crystal; space group; system; experiment; method; remark; result
tetragonal MgO; P42/mnm, No. 136; -; MgO (Fm-3m): band gap = 7.7 eV (direct, optical); HSE06@PBE; -; theoretical band gap 5.1 eV
tetragonal rutile SnO2; -; -; electron mass = 0.3 m_e (density-of-states); revPBE; -; mean electron effective mass 0.16 electron masses
Sc2GaN3; P3m1; P3m1 order with 17% unlike pairs; -; PBEsol; -; volume 13 Å³ per atom
B2 AlRu; Pm-3m, No. 221; -; density = 7.95 g/cm³ (B2), a = 2.992 Å (quoted from Fleischer et al.); PBE; -; "density 7.846 g/cm³; mean distance to the nearest neighbour 2.601 Å; lattice constant a 3.004 Å; mean distance from the Al site to its 8 nearest neighbours 2.601 Å"
trigonal ordered ZnS0.5Se0.5; P3m1, No. 156; -1% biaxial strain in the (0001) plane; -; LDA; -; volume 20 Å³ per atom
cubic FeNb4S8; F-43m, No. 216; -; -; PET-OMat-S (machine-learned potential); -; bulk modulus 80 GPa
fcc Ni; -; -; bulk modulus = 177.3 GPa (soft); LDA; -; bulk modulus 259 GPa
trigonal ordered Na0.5Li2.5Bi; P3m1, No. 156; -; -; AM05; doubtful: it includes the strain energy of another functional's geometry; formation energy -0.5 eV per atom
tetragonal Al4Co; I4/m, No. 87; +0.8% uniaxial strain along [001]; -; PBEsol; -; mean transverse strain -0.235 %
monoclinic AlPS2Te2; C2, No. 5; +3% biaxial strain in the (001) plane; -; PBE+D3(BJ); -; strain normal to the (001) plane -4.064 %
orthorhombic VGaS4; Cmcm, No. 63; -0.8% biaxial strain in the (001) plane; -; PBEsol; -; volume 20 Å³ per atom
MoTe2; -; sheet, -0.5% biaxial strain in its plane; -; MS2; -; electron affinity 3.7 eV
cubic WTi; Pm-3m, No. 221; -; -; PBE; doubtful: it includes the strain energy of another functional's geometry; formation energy 0.1 eV per atom
sellaite (MgF2); -; -; volume = 10.88 Å³/atom (diffraction); PBEsol; doubtful; volume 11 Å³ per atom
orthorhombic ordered PbS0.25Se0.75; Pmm2, No. 25; -; -; r²SCAN+rVV10; -; volume 28 Å³ per atom
orthorhombic BiCuSCl2; Cmcm, No. 63; +2% uniaxial strain along [100], other dimensions held; -; PBE+D3(BJ); -; "energy relative to the unstrained cell 1.387 meV/atom; uniaxial stress, positive in tension 1.302 GPa"